MgZn2-type HfAl2 by r²SCANh -> ΔE_f -0.53 eV per atom
Ni2TiIn [Fm-3m] by optB86b-vdW -> ΔE_f -0.37 eV per atom; vs lab value: formation enthalpy = -114 kJ/mol, or -0.2954 eV/atom (298 K, direct reaction calorimetry)
AlB2-type vanadium diboride by revPBE -> ΔE_f -0.73 eV per atom; vs lab value: formation enthalpy = -203.76 kJ/mol (298 K)
orthorhombic CsDyZnTe3 [Cmcm] by vdW-DF-cx -> ΔE_f -1.10 eV per atom